With BLYP+D3, we obtain for KBa2SbO [P4/mmm] an atomic volume of 31.9 Å³ per atom.
With DFT-LDA, we obtain for F1 Nb1 O2 [Cc] an atomic volume of 13.3 Å³ per atom.
With DFT-LDA, we obtain for Al3 Cu1 Zn2 [P-3m1] an atomic volume of 14.3 Å³ per atom.
With DFT (PBEsol), we obtain for CGe2Si7 [R3m] an atomic volume of 18.6 Å³ per atom.
With DFT (PBEsol), we obtain for K2ScSbTe3S [Pm] (+1.2% uniaxial strain along [001]) an atomic volume of 31.1 Å³ per atom.
With r2SCAN meta-GGA, we obtain for Cd1 O6 P3 Tl1 [R3] an atomic volume of 17.1 Å³ per atom.
Calculations on Y2InSc3O6 [C2/m] with HSE06 hybrid DFT yield an atomic volume of 16.2 Å³ per atom.
Calculations on Co1 Ga1 Mn1 W1 [I4/mmm] with DFT (PBEsol) yield an atomic volume of 12.3 Å³ per atom.
Measurements on BiB3O6 (C2) find a volume of 11.13 Å³/atom (diffraction). With DFT-LDA, we obtain for alpha-BiB3O6 [C2] (remark: doubtful: it relaxed to a cell whose proportions differ from the given one's by over 8%) an atomic volume of 10.5 Å³ per atom.
With DFT-LDA, we obtain for Al1 N2 Sc1 [P3m1] (pressurized to 10 GPa) an atomic volume of 10.8 Å³ per atom.
With optB88-vdW, we obtain for Ga5 In1 P5 Sb1 [P3m1] (+1.2% (0001) biaxial strain) an atomic volume of 24.0 Å³ per atom.
Calculations on SrMgZnAl2 [I-4m2] with PBEsol+D3(BJ) yield an atomic volume of 21.7 Å³ per atom.
With WC, we obtain for Ti4AuIn3 [P4/mmm] an atomic volume of 18.1 Å³ per atom.
With BEEF-vdW, we obtain for Cs2 Pt3 Se4 [Fmmm] an atomic volume of 31.7 Å³ per atom.
Calculations on Sc4P3Se [I4/mmm] with r2SCAN meta-GGA yield an atomic volume of 19.1 Å³ per atom.
Calculations on Mg4GeS5 [I4] with WC yield an atomic volume of 18.3 Å³ per atom.
In experiments on unstrained GdTaO4 (P2/c), the volume is 12.61 Å³/atom (diffraction). Calculations on M'-GdTaO4 (+1% (001) biaxial strain) with DFT (PBEsol) yield an atomic volume of 12.6 Å³ per atom.
With HSE06+D3, we obtain for I3 Sc1 [R-3] (-1.5% (0001) biaxial strain) an atomic volume of 39.1 Å³ per atom.
In experiments on Mn1 Rh1 (Pm-3m), the volume is 14.20 Å³/atom (diffraction). Calculations on Mn1 Rh1 [Pm-3m] with HSE06 hybrid DFT (remark: not the ground state) yield an atomic volume of 14.5 Å³ per atom.
Calculations on Fe1 O6 Pb1 Sr1 Ta1 [F-43m] with DFT (PBEsol) (remark: not the ground state) yield an atomic volume of 12.5 Å³ per atom.
With DFT (PBEsol), we obtain for ZrNiSi2 [P4/nmm] an atomic volume of 14.9 Å³ per atom.
Calculations on Pt1 Ta1 Zn2 [P4mm] with PET-OMat-S (machine-learned potential) yield an atomic volume of 15.4 Å³ per atom.
Calculations on Al1 Mg5 Pd1 [P4/mmm] with PET-MAD-S 1.6 (machine-learned potential) yield an atomic volume of 20.3 Å³ per atom.
In the lab, unstrained SrO (Fm-3m) shows a volume of 14.99 Å³/atom (diffraction). Calculations on rock-salt SrO [Fm-3m] (-1.6% biaxial strain in the (001) plane) with r2SCAN meta-GGA yield an atomic volume of 16.8 Å³ per atom.
Calculations on Cr1 Ga2 S4 [P-3m1] (+0.75% (0001) biaxial strain) with rVV10 yield an atomic volume of 21.0 Å³ per atom.
With r2SCAN meta-GGA, we obtain for Au1 Ba2 O3 [Immm] an atomic volume of 18.4 Å³ per atom.
Calculations on Ge4 Hf3 Sb4 Zr1 [I4mm] (pressurized to 1 GPa) with PET-OMat-S (machine-learned potential) yield an atomic volume of 20.9 Å³ per atom.
Calculations on Ba1 F6 Fr2 Sr1 [Fm-3m] (+2% (111) biaxial strain) with PET-MAD-S 1.6 (machine-learned potential) yield an atomic volume of 24.5 Å³ per atom.
Calculations on Al2 Ga4 N4 P1 Sb1 [Cm] (+3% (100) biaxial strain) with HSE06 hybrid DFT yield an atomic volume of 15.3 Å³ per atom.
With DFT (PBEsol), we obtain for Cd1 Se1 Te3 Zn3 [Amm2] an atomic volume of 28.0 Å³ per atom.
Calculations on Nb1 O1 Sc3 [Pm-3m] with DFT-LDA yield an atomic volume of 16.2 Å³ per atom.
In the lab, IrO2 (P42/mnm) shows a volume of 10.68 Å³/atom (diffraction). With DFT (PBEsol), we obtain for rutile IrO2 an atomic volume of 10.5 Å³ per atom.